Calculated properties

PtCu2Al (Fm-3m), cell parameters taken from ZrCu2Al by DFT-r2SCAN => average DOS within approximately ±0.2 eV of the Fermi level 0.336 states/eV per atom, mean carrier speed at the Fermi energy 10.17 10⁵ m/s, single-crystal elastic constant C11 71.64 GPa, single-crystal elastic constant C12 97.66 GPa, single-crystal elastic constant C44 55.07 GPa
hexagonal diamond silicon, under +0.75% shear between [1-100] and [11-20] by modified Tersoff (force field) (remark: without LO-TO splitting) => highest phonon wavenumber at q = 0 (without LO–TO splitting) 616 cm-1; vs measured: unstrained Si (4-layer polytype, P63/mmc): highest zone-centre phonon 516 cm⁻¹ (powder, Raman at room temperature)